Task: estimate the LDA result for silver gold oxide (AgAuO₂) (#47).
Answer: volume 14 Å³ per atom

Task: estimate the PET-MAD-S 1.6 (machine-learned potential) result for calcium lead sulfide (Ca₂PbS₃) (#164).
Answer: volume 24 Å³ per atom

Task: estimate the SevenNet-0 (machine-learned potential) result for BeCd3Te4 (P3m1).
Answer: volume 32 Å³ per atom

Task: estimate the PBEsol result for lutetium palladium zinc oxide (Lu₂PdZnO₆) (#148).
Answer: volume 12 Å³ per atom

Task: estimate the PBEsol result for lanthanum yttrium copper germanide (LaYCuGe) (#38).
Answer: volume 24 Å³ per atom

Task: estimate the LDA result for the Sr-Cd-Ga compound SrCd₂Ga₂ (#139).
Answer: volume 22 Å³ per atom

Q: What does r2SCAN-L give for the Ni-Ga-Sn compound Ni₂Ga₂Sn (#164) ((0001) in-plane biaxial strain of -4.5%)?
A: The volume is 15 Å³ per atom.

Task: estimate the r2SCAN result for Cu₂Zr₂Si₂AsP (#99).
Answer: volume 16 Å³ per atom

Task: estimate the MACE-MPA-0 (machine-learned potential) result for AuCaBi (F-43m).
Answer: volume 28 Å³ per atom
Measurements on it find a volume of 26.80 Å³/atom (diffraction).

Q: What does PBEsol give for Zn₃MgSe₂Te₂ (#156) (at 8 gigapascals)?
A: The volume is 23 Å³ per atom.

Q: What does HSE06 give for the Ag-In-Sn compound Ag₆InSn (#187)?
A: The volume is 19 Å³ per atom.

Task: estimate the r2SCAN result for AgAu2PSe4 (I222) (at 1.5 GPa).
Answer: volume 24 Å³ per atom

Q: What does rVV10 give for Ti₃S₂Te₄ (#156)?
A: The volume is 25 Å³ per atom.

Task: estimate the r2SCAN result for B1 BaO ((001) in-plane biaxial strain of -0.5%).
Answer: volume 21 Å³ per atom

Task: estimate the PET-OMat-S (machine-learned potential) result for Sc₂TeS (#160) ((112̄0) in-plane biaxial strain of -1%).
Answer: volume 21 Å³ per atom

Q: What does PBEsol give for sodium barium sulfide (Na₂BaS₂) (#139)?
A: The volume is 24 Å³ per atom.

Q: What does HSE06 give for TaZrMo2P4 (Amm2)?
A: The volume is 15 Å³ per atom.

Q: What does HSE06 give for the Mg-La-Ag-Ga compound MgLaAg₂Ga₂ (#164)?
A: The volume is 21 Å³ per atom.

Q: What does PBEsol give for gallium aluminum phosphide (GaAl₂P₃) (#156) (uniaxially strained by -2.4% along [0001])?
A: The volume is 20 Å³ per atom.

Task: estimate the r2SCAN result for LiClF₂ (#166).
Answer: volume 13 Å³ per atom

Task: estimate the GAM result for magnesium mercury oxide (MgHg₃O₄) (#215).
Answer: volume 17 Å³ per atom

Q: What does PET-OMat-S (machine-learned potential) give for Cd₃MgSeTe₂S (#6)?
A: The volume is 31 Å³ per atom.

Task: estimate the HSE06 result for the Pd-Au-Pt-Sn compound PdAuPtSn₂ (#156).
Answer: volume 19 Å³ per atom

Q: What does HSE06 give for vanadium gallium fluoride (VGaF₆) (#148) ((0001) in-plane biaxial strain of +0.75%)?
A: The volume is 13 Å³ per atom.